Calculated properties

## MgZn3O4 (space group Cmmm)
PET-OMat-S (machine-learned potential) results
direction-averaged lattice contribution to the thermal conductivity at 300 K: 5.729 W/(m·K)
isotropic average of the lattice thermal conductivity tensor at 300 K in the absence of isotopic disorder: 5.778 W/(m·K)

## MgZnSe$_{2}$ (space group P$\bar{4}$m2)
DFT (r2SCAN) results
direction-averaged lattice contribution to the thermal conductivity at 300 K: 15.49 W/(m·K)
κ$_{L}$ perpendicular to c at 300 K: 16.18 W/(m·K)
κ$_{L}$ along the c axis at 300 K: 14.13 W/(m·K)
isotropic average of the lattice thermal conductivity tensor at 300 K in the absence of isotopic disorder: 16.52 W/(m·K)

## Mg3BN3 (space group P63/m), at 6 GPa
PET-OMAD-S (machine-learned potential) results
direction-averaged lattice contribution to the thermal conductivity at 300 K: 20.33 W/(m·K)
κ$_{L}$ perpendicular to c at 300 K: 18.14 W/(m·K)
κ$_{L}$ along the c axis at 300 K: 24.72 W/(m·K)
isotropic average of the lattice thermal conductivity tensor at 300 K in the absence of isotopic disorder: 21.11 W/(m·K)

## LiBeP (space group P4/nmm), ε_[001] = +0.75%, uniaxial
PET-OMAD-S (machine-learned potential) results
direction-averaged lattice contribution to the thermal conductivity at 300 K: 9.802 W/(m·K)
κ$_{L}$ perpendicular to c at 300 K: 12.12 W/(m·K)
κ$_{L}$ along the c axis at 300 K: 5.168 W/(m·K)
isotropic average of the lattice thermal conductivity tensor at 300 K in the absence of isotopic disorder: 9.921 W/(m·K)

## In2AsSb (space group Pmm2)
PET-MAD-S 1.6 (machine-learned potential) results
direction-averaged lattice contribution to the thermal conductivity at 300 K: 9.437 W/(m·K)
isotropic average of the lattice thermal conductivity tensor at 300 K in the absence of isotopic disorder: 9.462 W/(m·K)

## AlGa$_{3}$N$_{4}$ (space group Pm$\bar{3}$m)
PET-OMAD-S (machine-learned potential) results
direction-averaged lattice contribution to the thermal conductivity at 300 K: 14.09 W/(m·K)
isotropic average of the lattice thermal conductivity tensor at 300 K in the absence of isotopic disorder: 14.14 W/(m·K)

## orthorhombic Cu$_{2}$GeSe$_{3}$
PET-MAD-S 1.6 (machine-learned potential) results
direction-averaged lattice contribution to the thermal conductivity at 300 K: 5.076 W/(m·K)
isotropic average of the lattice thermal conductivity tensor at 300 K in the absence of isotopic disorder: 5.129 W/(m·K)
lab value: thermal conductivity 2.4 W/(m K) (polycrystal, 298 K)

## Al$_{4}$As$_{3}$Sb (space group Pmm2), at 6 gigapascals
PET-OMAD-S+D3(BJ) (machine-learned potential) results
direction-averaged lattice contribution to the thermal conductivity at 300 K: 17.56 W/(m·K)
isotropic average of the lattice thermal conductivity tensor at 300 K in the absence of isotopic disorder: 17.66 W/(m·K)

## anatase TiO2 (space group I41/amd)
DFT-PBEsol results
direction-averaged lattice contribution to the thermal conductivity at 300 K: 9.493 W/(m·K)
κ$_{L}$ perpendicular to c at 300 K: 11.51 W/(m·K)
isotropic average of the lattice thermal conductivity tensor at 300 K in the absence of isotopic disorder: 9.524 W/(m·K)
lab value: TiO2 (I41/amd): thermal conductivity 13.9 W/(m K) (film, 345 nm, in the basal plane, 295 K, beam-offset time-domain thermoreflectance); TiO2 (anatase, I41/amd): thermal conductivity 5.7 W/(m K) (300 nm polycrystalline sputtered film, through-thickness, electrical conductivity below 3 S/m, pulsed light heating thermoreflectance)

## Mg5ZnO6 (space group P-6m2), +2% biaxial strain in the (11-20) plane
DFT (r2SCAN) results
direction-averaged lattice contribution to the thermal conductivity at 300 K: 26.00 W/(m·K)
κ$_{L}$ perpendicular to c at 300 K: 26.14 W/(m·K)
κ$_{L}$ along the c axis at 300 K: 25.72 W/(m·K)
isotropic average of the lattice thermal conductivity tensor at 300 K in the absence of isotopic disorder: 27.02 W/(m·K)

## NaNbS$_{2}$ (space group P$\bar{6}$m2)
PET-MAD-S 1.6 (machine-learned potential) results
direction-averaged lattice contribution to the thermal conductivity at 300 K: 15.87 W/(m·K)
κ$_{L}$ perpendicular to c at 300 K: 20.79 W/(m·K)
κ$_{L}$ along the c axis at 300 K: 6.020 W/(m·K)
isotropic average of the lattice thermal conductivity tensor at 300 K in the absence of isotopic disorder: 15.93 W/(m·K)

## MgCdTe$_{2}$ (space group P$\bar{4}$m2), at 0.5 gigapascals
PET-MAD-S 1.6 (machine-learned potential) results
direction-averaged lattice contribution to the thermal conductivity at 300 K: 6.005 W/(m·K)
κ$_{L}$ perpendicular to c at 300 K: 6.138 W/(m·K)
κ$_{L}$ along the c axis at 300 K: 5.740 W/(m·K)
isotropic average of the lattice thermal conductivity tensor at 300 K in the absence of isotopic disorder: 6.144 W/(m·K)

## AlGaSb$_{2}$ (space group P$\bar{4}$m2)
DFT-PBEsol results
direction-averaged lattice contribution to the thermal conductivity at 300 K: 35.91 W/(m·K)
κ$_{L}$ perpendicular to c at 300 K: 36.23 W/(m·K)
κ$_{L}$ along the c axis at 300 K: 35.28 W/(m·K)
isotropic average of the lattice thermal conductivity tensor at 300 K in the absence of isotopic disorder: 36.70 W/(m·K)

## MgZnTe2 (space group P-4m2), 4 + 4 superlattice
PET-OMAD-S (machine-learned potential) results
direction-averaged lattice contribution to the thermal conductivity at 300 K: 7.290 W/(m·K)
κ$_{L}$ perpendicular to c at 300 K: 7.970 W/(m·K)
κ$_{L}$ along the c axis at 300 K: 5.929 W/(m·K)
isotropic average of the lattice thermal conductivity tensor at 300 K in the absence of isotopic disorder: 7.514 W/(m·K)

## MgHg3Se4 (space group P-43m)
DFT-PBEsol results
direction-averaged lattice contribution to the thermal conductivity at 300 K: 1.032 W/(m·K)
isotropic average of the lattice thermal conductivity tensor at 300 K in the absence of isotopic disorder: 1.033 W/(m·K)

## CuBS2 (space group I-42d), +4.5% uniaxial strain along [001]
PET-MAD-S 1.6+D3(BJ) (machine-learned potential) results
direction-averaged lattice contribution to the thermal conductivity at 300 K: 11.70 W/(m·K)
κ$_{L}$ perpendicular to c at 300 K: 10.90 W/(m·K)
κ$_{L}$ along the c axis at 300 K: 13.29 W/(m·K)
isotropic average of the lattice thermal conductivity tensor at 300 K in the absence of isotopic disorder: 11.86 W/(m·K)